According to PBE, TaCo in No. 51 has a total magnetic moment per atom of 0.00 μB/atom.

At the r2SCAN level, AlSbTe in No. 62 shows an electronic part of the relative permittivity (εel) of 9.55, a frequency of the softest optical mode at the Brillouin-zone center of 37 cm^-1, a top of the phonon spectrum at Γ with the LO–TO correction applied of 344 cm^-1 and a Pekar factor 1/ε∞ − 1/ε_0 of 0.0164.

According to PBEsol with the coupling to phonons, Pd4H3 in No. 166 has an electronic specific heat coefficient γ of 6.13 mJ/(mol K²).

At the PBEsol, from the Fermi surface level, Li3PdH3 in No. 123 shows a mean free-carrier plasma frequency ωpl of 2.55 eV.

According to r2SCAN, YSF in No. 62 has a density ρ of 4.61 g/cm³ and an energy of cohesion of 5.99 eV per atom. Measurements on YSF (hexagonal β, P63/mmc) find a density of 3.97 g/cm³ (X-ray density).

According to PBEsol, CaIr2Si2 in I4/mmm has an electron-phonon-coupling-weighted log-average phonon energy of 22.4 meV and an electron–phonon coupling constant times mean square phonon energy of 190 meV².

According to r²SCAN+rVV10, TiSiSe4 in C2/m has a V/N of 24.2 Å3/atom.

According to isotropic Eliashberg theory in PBEsol, AcSiH in No. 63 has an isotropic Eliashberg Tc of 0.0 K.

According to r2SCAN, AlP in No. 136 has a V/N of 21.5 Å3/atom.

According to r²SCAN+rVV10, BaPb4S5 in No. 87 has a V/N of 27.5 Å3/atom.

According to r2SCAN, YAuSi in No. 187 has a V/N of 20.8 Å3/atom. In experiments on YAuSi (P63mc), the volume is 20.03 Å³/atom (diffraction).

At the r²SCAN+rVV10 level, K2MnCl6 in Fm-3m shows a total magnetic moment per atom of 0.00 μB/atom.

At the r2SCAN level, Mg2ZnBN3 in No. 194 shows a total magnetic moment per atom of 0.00 μB/atom.

At the r2SCAN level, RbTaMoO6 in No. 5 shows a formation energy from the elements of -2.58 eV per atom.

At the r2SCAN level, Na3RhSi in No. 123 shows an average C_abs/V of a small sphere in water (λ = 700–1350 nm) of 11.3 μm² per μm³ and an average C_abs/V of a small sphere in water (λ = 400–700 nm) of 49.5 μm² per μm³.

According to r2SCAN, BeNH in No. 31 has a density ρ of 1.55 g/cm³ and an energy of cohesion of 4.45 eV per atom.

According to r2SCAN, Be4BC in P4/mmm has a total magnetic moment per atom of 0.00 μB/atom.

According to r2SCAN, Ba3W2O9 in No. 167 has a static k value of 17.5.

According to r2SCAN, PbThSe in No. 139 has a total magnetic moment per atom of 0.00 μB/atom.

At the r2SCAN level, TlCuS in No. 129 shows an electronic part of the relative permittivity (εel) of 12.69, a lowest optical phonon frequency of 28 cm^-1, a top of the phonon spectrum at Γ with the LO–TO correction applied of 268 cm^-1 and a vibrational frequency of copper moving in phase with its own copies of 92 cm^-1.

At the r²SCAN, for the best-conducting or the mean polarisation level, Sc2WAlC2 in No. 194 (remark: above a zero of ε1 at 2.82 eV that is too damped to count) shows an energy of the first plasmon for the polarisation of highest conductivity or averaged over polarisations of 17.97 eV.

At the PBEsol level, CsPd5PbS2 in No. 123 shows a total magnetic moment per atom of 0.00 μB/atom.

According to r2SCAN, ReSi2N4 in No. 160 (remark: the magnetic order is undecided) has a highest magnetic moment on any atom of 0.47 Bohr magnetons, a saturation magnetic polarisation Js of 0.00 T, an absolute spin polarisation at the Fermi level of 0.0 % and a ferromagnetic stabilization energy relative to the lowest competing magnetic order of -3 meV per magnetic atom.

According to r2SCAN, CaCu5-type LaCu5 has a total magnetic moment per atom of 0.00 μB/atom.